We ran rVV10 on BrInS [C2/m, #12] and found that its cell volume per atom is 29.0 Å3/atom.
When Bi2S2Se [Immm] is calculated with r2SCAN (remark: without LO-TO splitting), the top zone-centre optical mode is 215 cm⁻¹.
We ran HSE06 on Cl4CsH2K [I422, #97] and found that its cell volume per atom is 28.4 Å3/atom.
We ran r2SCAN on chalcopyrite CuGaTe2 [I-42d] (-3% uniaxial strain along [110]) and found that its strain energy is 6.185 meV per atom and its uniaxial stress (tension positive) is -2.446 GPa.
We ran r2SCAN on CaS4Sr [P2/c, #13] and found that its electron effective mass is 0.69 m_e.
When SrCa3O4 [P-43m] is calculated with MACE-MPA-0 (machine-learned potential), the compression modulus is 68 GPa.
When KPo2Sc [P63/mmc, #194] is calculated with DD-RSH-CAM, the theoretical energy gap is 1.29 eV.
When AuTaZr [P4/nmm, #129] is calculated with PBEsol, the cell volume per atom is 18.7 Å3/atom.
When Cu4GaLu [Cmmm, #65] is calculated with sX-LDA, the DOS within ~0.2 eV of EF is 0.319 states/eV per atom.
When Ag2CuMo2 [I4mm, #107] (uniaxial strain ε = +2.4% along [001]) is calculated with HISS, the DOS within ~0.2 eV of EF is 0.573 states/eV per atom, the strain energy is 2.621 meV per atom and the uniaxial stress (tension positive) is 0.583 GPa.
When Li3Mg2BiO6 [C2/m] is calculated with HISS+SOC, the theoretical minimum direct band gap is 5.323 eV.
We ran HSE06 on CuMgY2 [Cmmm, #65] and found that its DOS within ~0.4 eV of EF is 0.629 states/eV per atom.
When ZnHgTe2 [P3m1] is calculated with SevenNet-l3i5+D3(BJ) (machine-learned potential) (remark: without LO-TO splitting), the top zone-centre optical mode is 175 cm⁻¹.
When CdHfIn2O6 [R3, #146] is calculated with PBEsol, the cell volume per atom is 12.9 Å3/atom.
When Ag2Au2La [Immm, #71] is calculated with PET-OMat-S (machine-learned potential) (remark: doubtful: the cell and its end members may not have kept one structure), the mixing energy relative to LaAu4 and LaAg4 in the I4/mmm structure is -40.54 meV per atom.
When Al3GaN4 [P-43m, #215] ((001) biaxial strain, ε∥ = +1.5%, ε⊥ = 0) is calculated with LAK, the theoretical energy gap is 4.11 eV. In the lab, Al0.75Ga0.25N (alloy, wurtzite, P63mc) shows a band gap of 5.25 eV (film, 300 K, deep-UV photoluminescence).
We ran SCAN+rVV10 on C2HfSi [R3m, #160] and found that its cell volume per atom is 12.9 Å3/atom.
We ran HSE06 on Ti2Pt3Ga [P4/mmm] and found that its compression modulus is 195 GPa.
We ran MS2 on AuCoIn3 [P3m1, #156] (at 3 GPa) and found that its cell volume per atom is 18.6 Å3/atom.
When BaSrPdPtH8 [Cm] is calculated with MS1, the formation energy from the elements is -0.53 eV atom⁻¹.
We ran PBEsol+SOC on Ag2FNaPo [P4/mmm, #123] (remark: doubtful: it includes the strain energy of another functional's geometry) and found that its mixing energy relative to Na3PoF and Ag3PoF in the Pm-3m structure is -32.48 meV per atom.
We ran HSE06 on Al2BaO4 [P6322, #182] (uniaxial strain ε = -0.75% along [1-100]) and found that its length of lattice vector a is 5.183 Å, its length of lattice vector c is 8.894 Å, its calculated density is 4.077 g/cm3, its mean nearest-neighbor separation is 1.907 Å, its smallest first-neighbour distance of barium is 2.880 Å and its longest Ba bond length in the first coordination shell is 3.007 Å. In experiments on unstrained Al2BaO4 (P63), the density is 3.99 g/cm³. In experiments on unstrained Al2BaO4 (hexagonal, P6322), a = 5.218 Å (subcell; superstructure doubles a, X-ray diffraction).
We ran SevenNet-0 (machine-learned potential) on Ga2Al3PN4 [R3m] and found that its formation energy from the elements is -0.75 eV atom⁻¹.
We ran r2SCAN on AlSb6Y5 [R3, #146] (fixed In5AlSb6 cell) and found that its mean nearest-neighbor separation is 2.774 Å and its mean Y-site bond distance (CN = 4) is 2.930 Å.
We ran r2SCAN on Cu2CdGeS2Se2 [Fmm2] (-3.6% biaxial strain in the (001) plane) (remark: without LO-TO splitting) and found that its top zone-centre optical mode is 353 cm⁻¹.
When Ba4ClI4Sb [Immm, #71] is calculated with r2SCAN, the mean separation ⟨d⟩ between chlorine and its 3 closest neighbors is 3.315 Å.
When SbScSe3 [P21/m, #11] is calculated with PBEsol, the S-wave velocity of the polycrystalline material is 1.685 km s⁻¹ and the Debye temperature from elastic constants is 187.6 K.
When O8Sc4Ti [C2/m, #12] (-0.75% (010) biaxial strain) is calculated with r2SCAN, the lowest zone-centre optic mode frequency (negative when imaginary) is -207.8 cm⁻¹, the direction-averaged optical dielectric constant is 4.474 and the zero-frequency electronic refractive index (directional average) is 2.115.
When theta-Al2O3 is calculated with r2SCAN, the cell volume per atom is 9.4 Å3/atom. Experiment gives it a volume of 9.37 Å³/atom (diffraction).
We ran r2SCAN on HfSnZr [P4/nmm, #129] and found that its formation energy from the elements is -0.46 eV atom⁻¹.
We ran AM05 on NiPtRu2 [Cmmm, #65] and found that its DOS within ~0.2 eV of EF is 1.464 states/eV per atom and its mean Fermi velocity ⟨vF⟩ is 3.592 10⁵ m/s.
When Hf3S3Se2Te [R3, #146] is calculated with optB88-vdW, the lowest zone-centre optic mode frequency (negative when imaginary) is 60.31 cm⁻¹.